DFT results

We ran GGA-PBE on the (010) surface of GaAl2PAs2 in Imm2 (12.0 Å film) and found that its electron affinity (EA) is 4.1 eV.

We ran GGA-PBE on the (100) surface of R-Nb2O5 in C2/m (12.9 Å film) and found that its ionization potential is 5.9 eV. As measured, Nb2O5 (phase not stated) has an ionisation energy of 7.79 eV.

We ran GGA-PBEsol on Be4TiV in F-43m and found that its a-axis length is 6.256 angstrom.

We ran GGA-PBEsol on a neutral Si vacancy in chalcopyrite MgSiP2 in I-42d (32-atom cell) and found that its mean radial displacement of the defect's first coordination shell (positive outward) is -0.496 angstrom and its greatest distance moved by any host atom is 1.404 angstrom.

When N substituting for O (site 2 of 8) in HfTi3O8 in Cm (12.5% N) is calculated with r2SCAN meta-GGA, the net spin magnetic moment per cell is 1 μB and the highest spin magnetic moment among all atomic sites is 0.565 μB.

When Fe$_3$Y in R$\bar{3}$m, no. 166 is calculated with GGA-PBE, the density of states within about 0.4 eV of the Fermi energy is 1.012 states/eV per atom, the spin polarisation in the vicinity of the Fermi level is -18.39 % and the highest spin magnetic moment among all atomic sites is 2.225 μB. As measured, it has an ordered moment of 1.77 μB (polycrystal, for Fe, 2 K, mean over Fe sites).

We ran GGA-PBE on KNi$_2$S$_2$ in I4/mmm, no. 139 and found that its enthalpy of formation is -0.6 eV/atom.

When an antimony-for-niobium substitution in NbS$_2$Se$_2$W in P$\bar{6}$m2, no. 187 (site fraction 1/4) is calculated with DFT-LDA, the density of states within about 0.4 eV of the Fermi energy is 0.249 states/eV per atom.

When CuSe in P4/nmm, no. 129 is calculated with GGA-PBE, the density of states within about 0.2 eV of the Fermi energy is 0.671 states/eV per atom and the ⟨v$_F$⟩ is 4.772 10⁵ m/s.

We ran GGA-PBEsol on an isolated sheet of CdCl$_3$IMg and found that its calculated E$_g$ is 3.2 eV.

We ran MACE-MPA-0 (machine-learned potential) on neutral lanthanum on the aluminum site (3-fold site) in Al$_3$La$_3$N$_2$O$_6$ in Cm, no. 8 (28-atom supercell, referenced to the pure elements) and found that its E$_{form}$ is -0.5 eV.

We ran HSE06 hybrid DFT on the (010) Ge$_3$Si surface in Imm2, no. 44 (film thickness: 19.6 Å, termination: H) and found that its calculated minimum direct band gap is 0.902 eV.

When the (001) O$_4$TiZr surface in C2/m, no. 12 (7.2 Å thin film) is calculated with GGA-PBEsol, the surface energy per unit area is 1.4 J m⁻².

We ran PBE+D3(BJ) on an isolated sheet of S$_2$Se$_2$SnTi in Pm, no. 6 (2-layer) and found that its density of states within about 0.2 eV of the Fermi energy is 0.209 states/eV per atom.

When the (010) HfS$_4$Ti surface in Cmmm, no. 65 (8.4 Å thin film) is calculated with GGA-PBEsol, the surface energy per unit area is 0.3 J m⁻².

We ran GGA-PBEsol on O$_4$TiW in Imm2, no. 44 and found that its density of states within about 0.4 eV of the Fermi energy is 0.289 states/eV per atom.

We ran GGA-PBE on HfTiO4 in I41/amd and found that its a-axis length is 6.797 angstrom, its unit-cell edge length c is 6.405 angstrom, its density is 6.517 g cm⁻³, its mean NN distance is 1.860 angstrom and its shortest interatomic distance is 1.810 angstrom. As measured, HfTiO4 (Pbcn) has a density of 7.21 g/cm³.

When Ba$_2$O$_6$TiZr in Fm$\bar{3}$m, no. 225 is calculated with DFT-LDA, the calculated largest eigenvalue gap in the neighborhood of the Fermi level is 2.337 eV and the calculated energy gap between occupied and unoccupied states is 2.337 eV. Experimentally, Ba2O6TiZr (alloy, Pm-3m) has a band gap of 3.3 eV (diffuse reflectance).

When the (010) surface of Li2MnO2F in Cc (13.1 Å film) is calculated with LDA+U, the ionization potential is 4.8 eV.

When the (11$\bar{2}$0) AgAsBa surface in P6$_3$/mmc, no. 194 (9.1 Å thin film) is calculated with r2SCAN meta-GGA, the mean NN distance is 2.800 angstrom, the slab thickness d between the centres of the outermost atoms is 6.881 angstrom and the shortest interatomic distance is 2.527 angstrom.

We ran PET-MAD-S 1.6 (machine-learned potential) on C$_5$Hf$_2$NbTa$_2$ in Imm2, no. 44 and found that its bulk elastic modulus is 245 GPa.

When CoNbRuTi in Imma, no. 74 is calculated with WC, the calculated E$_g$ is 0.0 eV.

When LiNaNb$_2$O$_6$ in R3, no. 146 is calculated with GGA-PBE, the volume is 12 Å3/atom.

When neutral interstitial hafnium in HfO$_4$Zr in P$\bar{4}$m2, no. 115 (24 atoms/cell) is calculated with GGA-PBE, the calculated largest eigenvalue gap in the neighborhood of the Fermi level is 2.002 eV and the calculated energy gap between occupied and unoccupied states is 1.151 eV.